| Formula | Space group | System | Functional | Remark | net magnetization [μ_B/atom] | expt. |
|---|---|---|---|---|---|---|
| NbCo$_2$Ti | No. 225 | - | optB88-vdW | - | 0.6 | - |
| CoPt3 | C2/m | +1.2% biaxial strain in the (001) plane | mBEEF | doubtful: the run may have ended in a false, metastable or unconverged electronic or spin state | 0.7 | unstrained Co0.25Pt0.75 (Pm-3m): saturation moment per atom = 0.61 μB |
| Mn2InGa | P4/mmm | on the lattice of Ti2InGa | DFT (PBEsol) | - | 1.5 | - |
| Pb2VO4 | I4/mmm | - | r2SCAN meta-GGA | - | 0.1 | - |
| PtMn | P4/mmm | -1.6% uniaxial strain along [001] | rev-vdW-DF2 | - | 0.0 | - |
| ZrIrPtNi | No. 47 | - | rMS-RPBEl | - | 0.1 | - |
| chromium(III) nitride (CrN) | No. 139 | - | PBEsol+SOC | - | 0.0 | - |
| Mn6SSe2Te3 | Pm | - | DFT (PBEsol) | not the ground state | 2.4 | - |
| BaCrF6 | R-3m | at 12 GPa | DFT (PBEsol) | - | 0.2 | - |
| Sc$_2$MnRu$_2$Sn | No. 164 | - | DFT (PBEsol) | - | 0.5 | - |
| CoNi$_3$ | No. 139 | - | r2SCAN meta-GGA | - | 1.0 | CoNi3 (alloy, Fm-3m): saturation moment per atom = 0.9625 μB (magnetic induction) |
| tetragonal iron hemiboride | - | at 4 GPa | r2SCAN meta-GGA | - | 1.5 | Fe2B (I4/mcm) at ambient pressure: saturation moment per atom = 1.27 μB (0 K, absolute saturation) |
| VMnIn2 | F-43m | - | DFT (PBEsol) | doubtful | 0.1 | - |
| MnTlSn | No. 107 | - | HSE06 hybrid DFT | doubtful: it relaxed to a cell whose proportions differ from the given one's by over 8% | 1.5 | - |
| ZrTaFe$_2$ | No. 123 | - | HSE06 hybrid DFT | - | 0.8 | - |
| Ba$_2$CrSbO$_6$ | No. 225 | +1.5% biaxial strain in the (111) plane, other dimensions held | HSE06 hybrid DFT | - | 0.3 | - |
| CsNdO$_2$ | No. 166 | at 2 GPa | HSE06 hybrid DFT | - | 0.8 | - |
| D022 VPt$_3$ | No. 139 | +0.75% uniaxial strain along [110] | WC | - | 0.1 | unstrained VPt3 (I4/mmm): saturation moment per atom = 0.025 μB (4.2 K, high-field magnetization to 150 kOe) |
| V$_4$SiTe$_8$ | No. 216 | - | optPBE-vdW | - | 0.3 | - |
| CrGa2Se4 | P-3m1 | on the lattice of CrGa2S4 | r2SCAN meta-GGA | - | 0.5 | - |
| Zr2TiVN4 | I4/mmm | on the lattice of Zr2TiNbN4 | r2SCAN meta-GGA | doubtful | 0.2 | - |
| Co7Cu | Fm-3m | - | r2SCAN meta-GGA | - | 1.6 | - |
| VFe$_2$ | No. 71 | - | r2SCAN meta-GGA | doubtful | 1.1 | - |
| Sc4TiVCo6 | C2/m | - | PBEsol+SOC | doubtful: the result may owe much to the strain of another method's geometry | 0.3 | - |
| IrWO5 | I4mm | - | HSE06 hybrid DFT | - | 0.4 | - |
| Mn5Si | Cmmm | - | MS-B86bl | doubtful | 0.4 | - |
| ZrTiZn4 | F-43m | +2.25% biaxial strain in the (001) plane | BEEF-vdW | - | 0.4 | - |
| Ca$_2$FeWO$_6$ | No. 225 | - | AM05 | doubtful: the run may have ended in a false, metastable or unconverged electronic or spin state | 0.2 | - |
| L12-ordered Fe$_3$Pt | - | +3% biaxial strain in the (111) plane, other dimensions held | r2SCAN meta-GGA | - | 2.4 | unstrained Fe3Pt (Cu3Au type, Pm-3m): saturation moment per atom = 2.24 μB (0 K, ordered state) |
| Ca$_2$FeO$_3$ | No. 164 | - | r2SCAN+rVV10 | - | 0.7 | - |
| Ca$_2$MnSeO$_6$ | No. 87 | - | r2SCAN meta-GGA | not the ground state | 0.3 | - |
| NbVF$_6$ | No. 139 | - | DFT-LDA | - | 0.0 | - |